Computed values

Ta2Sr2O7 in #63; HSE06; high-frequency dielectric constant 3.90; optical refractive index 1.97; optical birefringence 0.071; normal-incidence reflectivity from ε_∞ 0.107; α_el 18.1 Å³ per formula unit
Li3BS3 in #62; HSE06; high-frequency dielectric constant 3.52; optical refractive index 1.88; optical birefringence 0.207; normal-incidence reflectivity from ε_∞ 0.093; α_el 13.8 Å³ per formula unit
Ca2Mn2Si4O11(OH)4·2H2O in #5; HSE06; high-frequency dielectric constant 2.79; optical refractive index 1.67; optical birefringence 0.068; normal-incidence reflectivity from ε_∞ 0.063; α_el 30.1 Å³ per formula unit [lab value: Ca2Mn2(Si4O11(OH)2)(OH)2(H2O)2 (ruizite): refractive index = 1.663 (at 589 nm, least principal value)]
MgNH in P6/m; HSE06; high-frequency dielectric constant 2.91; optical refractive index 1.70; optical birefringence 0.048; normal-incidence reflectivity from ε_∞ 0.068; α_el 3.29 Å³ per formula unit
Na3MgCO7P in #11; HSE06; high-frequency dielectric constant 2.30; optical refractive index 1.52; optical birefringence 0.065; normal-incidence reflectivity from ε_∞ 0.042; α_el 10.7 Å³ per formula unit [lab value: refractive index = 1.546 (bradleyite, single crystal, at 589 nm)]
Sr(ClO3)2 in Fdd2; r²SCAN (remark: has imaginary modes); high-frequency dielectric constant 2.56; optical refractive index 1.60; optical birefringence 0.054; normal-incidence reflectivity from ε_∞ 0.053; α_el 11.1 Å³ per formula unit; highest LO frequency of the IR-active modes 1083 1/cm
marcasite-type RuTe2 in Pnnm; HSE06; high-frequency dielectric constant 14.9; optical refractive index 3.86; optical birefringence 0.442; normal-incidence reflectivity from ε_∞ 0.347; α_el 13.6 Å³ per formula unit
IrZnF6 in #163; HSE06; high-frequency dielectric constant 2.68; optical refractive index 1.64; optical birefringence 0.033; normal-incidence reflectivity from ε_∞ 0.058; α_el 8.40 Å³ per formula unit
Y2SiO4Se in #57; r²SCAN; high-frequency dielectric constant 4.77; ε_ionic 14.2; optical refractive index 2.18; optical birefringence 0.025; normal-incidence reflectivity from ε_∞ 0.138; α_el 15.0 Å³ per formula unit
wurtzite MgSe; HSE06; high-frequency dielectric constant 4.25; optical refractive index 2.06; optical birefringence 0.024; normal-incidence reflectivity from ε_∞ 0.120; α_el 6.46 Å³ per formula unit [lab value: MgSe (rock salt, Fm-3m): electronic permittivity = 5.9, refractive index = 2.44 (at 589 nm)]
β′-NiLiPO4; HSE06; high-frequency dielectric constant 3.06; optical refractive index 1.75; optical birefringence 0.027; normal-incidence reflectivity from ε_∞ 0.074; α_el 6.50 Å³ per formula unit [lab value: NiLiPO4 (Pnma): refractive index = 1.713 (single crystal, at 632.8 nm, greatest principal value, Brewster angle)]
BeZn2O3 in #44; r²SCAN; high-frequency dielectric constant 3.77; ε_ionic 5.13; optical refractive index 1.94; optical birefringence 0.019; normal-incidence reflectivity from ε_∞ 0.102; α_el 6.80 Å³ per formula unit
TaLi3O4 in #13; HSE06; high-frequency dielectric constant 3.47; optical refractive index 1.86; optical birefringence 0.144; normal-incidence reflectivity from ε_∞ 0.091; α_el 8.02 Å³ per formula unit
Mn2Na3SbO6 in #12; r2SCAN+U and HSE06; high-frequency dielectric constant 3.29; ε_ionic 6.95; optical refractive index 1.81; optical birefringence 0.182; normal-incidence reflectivity from ε_∞ 0.084; α_el 14.5 Å³ per formula unit
Sc4Cu3Ba3O12 in #140; HSE06; high-frequency dielectric constant 4.22; optical refractive index 2.06; optical birefringence 0.020; normal-incidence reflectivity from ε_∞ 0.119; α_el 36.8 Å³ per formula unit
MnCaSi2O6 in #15; PBEsol+U; high-frequency dielectric constant 3.26; ε_ionic 6.30; optical refractive index 1.81; optical birefringence 0.047; normal-incidence reflectivity from ε_∞ 0.083; α_el 11.9 Å³ per formula unit [lab value: refractive index = 1.7 (johannsenite, at 589 nm, least principal value)]